PBEsol+DMFT predicts that tetragonal MnZn2CoSe4 [P-42m, no. 111] (+1.5% [001] uniaxial strain, lateral dimensions fixed) has a calculated band gap E_g of 1.67 eV.
DFT (PBEsol) predicts that monoclinic LaIn2BiTe4 [P2/m, no. 10] (+2.4% (001) biaxial strain) has an energy difference ΔE with respect to the unstrained lattice of 4.467 meV per atom and a mean in-plane stress (negative in compression) of 0.897 GPa.
hybrid DFT (HSE06) gives cubic TiAuIn [F-43m, no. 216] (in the unit cell of HfAuIn) a calculated minimum direct band gap of 1.073 eV.
DFT (PBEsol) predicts that rhombohedral Pt3Cu2 [R-3m, no. 166] has a density of states within about 0.2 eV of the Fermi energy of 0.834 states/eV per atom, an isotropic shear modulus μ (Hill approximation) of 85.33 GPa, a Hill-averaged Young's modulus of 229.0 GPa, a C11 of 417.6 GPa, a C12 of 178.4 GPa and a C13 of 159.1 GPa.
r2SCAN+D3(BJ) gives tetragonal Rb2CdF2Br2 [I4/mmm, no. 139] (remark: doubtful) a directionally averaged hole effective mass (harmonic mean) of 2.065 m_0.
DFT (r2SCAN) predicts that MgZnGeSe4 [I-4] (on the lattice of ZnCdGeSe4) has a calculated minimum direct band gap of 2.326 eV.
PET-OMAD-S (machine-learned potential) predicts that orthorhombic Al4NAs3 [Amm2, no. 38] has a volume per atom of 19.2 A^3/atom.
hybrid DFT (HSE06) predicts that monoclinic V3GaO8 [Cm, no. 8] (-3.6% axial strain in the [010] direction) has a volume per atom of 11.5 A^3/atom.
DFT (PBEsol) gives tetragonal Ba2SrCa7Zn2 [I4mm, no. 107] a volume per atom of 38.0 A^3/atom.
TM predicts that monoclinic CdAt3 [C2, no. 5] has an E_f of -0.51 eV atom⁻¹.
DFT (PBEsol) predicts that hexagonal KNbTe2 [P6_3/mmc, no. 194] (remark: doubtful) has a static dielectric constant of 14.9.
DFT (PBEsol) gives LaZrBiO6 [P312] (on the lattice of LaZrSbO6) (remark: without LO-TO splitting) a top zone-centre optical mode of 648 1/cm.
DFT (r2SCAN) gives tetragonal Ti4NbCo5 [P4/mmm, no. 123] (at 3 GPa) a magnetization M of 0.54 μ_B/atom.
DFT (PBEsol) predicts that tetragonal MnInAl2 [I4/mmm, no. 139] has a C12 of 99.86 GPa, a C13 of 54.77 GPa, a C33 of 188.2 GPa, a C44 of 27.45 GPa, a maximum local spin moment of 2.156 μB and a Poisson's ratio (Hill) of 0.332.
DFT (PBEsol) predicts that monoclinic Ge4Sn2S4TeSe [Cm, no. 8] (-1% (001) biaxial strain) (remark: without LO-TO splitting) has a top zone-centre optical mode of 248 1/cm.
vdW-DF3-opt1 predicts that orthorhombic AgAlO2 [Pna2_1, no. 33] (-2.4% (001) biaxial strain) has a calculated band gap E_g of 0.88 eV. In experiments on unstrained AgAlO2 (Pna21), the band gap is 2.83 eV.
DFT (r2SCAN) gives 2H-SiC (-1.2% axial strain in the [1-100] direction) a lattice parameter along the a axis of 3.049 Å, a c-axis length of 5.051 Å, a ρ of 3.252 g/cm³, a mean distance to the closest neighbouring atom of 1.870 Å, a shortest Si nearest-neighbour distance of 1.870 Å and a longest Si–neighbour distance in the first coordination sphere of 1.895 Å. When unstrained SiC (2H wurtzite, P63mc) is measured, a = 3.079, c = 5.053 Å (single crystal, X-ray diffraction) and the density is 3.2 g/cm³ (single crystal, X-ray density, X-ray diffraction).
DFT (r2SCAN) predicts that cubic Pt6ZnSb [Fm-3m, no. 225] has a lowest optical phonon frequency at Γ (imaginary shown as negative) of -40.99 1/cm.
DFT (PBEsol) gives monoclinic BaYZn3Ag [Cc, no. 9] a volume per atom of 23.2 A^3/atom.
rSCAN gives hexagonal HfS [P6_3/mmc, no. 194] (in the unit cell of TiS) a density of states within about 0.2 eV of the Fermi energy of 0.395 states/eV per atom and an average v_F of 4.705 10⁵ m/s.
r2SCAN+SOC gives triclinic TaTiMo10 [P-1, no. 2] a density of states within about 0.4 eV of the Fermi energy of 0.510 states/eV per atom and an enthalpy of mixing ΔH_mix from the C2/m end members TiMo5 and TaMo5 of -1.922 meV per atom.
SevenNet-0 (machine-learned potential) predicts that triclinic MnCo2S4 [P-1, no. 2] (remark: not the ground state) has a volume per atom of 14.0 A^3/atom.
PET-MAD-S 1.6 (machine-learned potential) predicts that rhombohedral SrCaS2 [R-3m, no. 166] has a volume per atom of 25.4 A^3/atom.
hybrid DFT (HSE06) gives monoclinic Os2O5 [C2/m, no. 12] a volume per atom of 12.7 A^3/atom.
DFT (r2SCAN) gives monoclinic Mg2Cd2HgSeTe4 [Cm, no. 8] (-3% (010) biaxial strain, out-of-plane dimension fixed) (remark: without LO-TO splitting) a top zone-centre optical mode of 307 1/cm.
DFT (r2SCAN) gives cubic Cs2LiTlCl6 [Fm-3m, no. 225] (+1% (001) biaxial strain) a lowest optical phonon frequency at Γ (imaginary shown as negative) of 45.09 1/cm, a one-third of the trace of the high-frequency dielectric tensor of 3.169 and a polarization-averaged long-wavelength refractive index of 1.780.
HSE12s gives hexagonal PdCu2Sn2 [P-6m2, no. 187] (remark: without LO-TO splitting) a top zone-centre optical mode of 215 1/cm.
SevenNet-l3i5+D3(BJ) (machine-learned potential) gives LaHfNbO6 [P-31c] (-0.5% biaxial strain in the (0001) plane) an energy difference ΔE with respect to the unstrained lattice of 0.600 meV per atom and a mean in-plane stress (negative in compression) of -1.345 GPa.
TASK predicts that tetragonal CdZn4Te4S [I-4, no. 82] has a directionally averaged hole effective mass (harmonic mean) of 0.334 m_0.
DFT (PBEsol) predicts that monoclinic ZnCdGa4O8 [C2/m, no. 12] has a bulk modulus B of 184 GPa.
DFT (r2SCAN) predicts that rhombohedral SrTiO3 [R-3, no. 148] (-1.5% (10-10) biaxial strain) has an energy difference ΔE with respect to the unstrained lattice of 3.965 meV per atom and a mean in-plane stress (negative in compression) of -3.252 GPa.
DFT (PBEsol) predicts that trigonal Ta4V2C3 [P3m1, no. 156] has an intrinsic resistivity at 300 K of 27.9 μΩ-cm.